Computed values

With PET-OMAD-S+D3(BJ) (machine-learned potential), we obtain for Sb2As2Se3Te3 in Pm, #6 an atomic volume of 25.6 Å³/atom.
With DFT-PBEsol, we obtain for Zr2NO in R-3m, #166 (at 7.5 GPa) an atomic volume of 11.5 Å³/atom.
In the lab, Rh (Fm-3m) shows a volume of 13.75 Å³/atom (diffraction). With DFT-r2SCAN, we obtain for fcc metallic rhodium an atomic volume of 13.8 Å³/atom.
Calculations on Cd3SeTe2 in I-4m2, #119 (+0.8% biaxial strain in the (001) plane) with bond-order (force field) yield an atomic volume of 31.9 Å³/atom.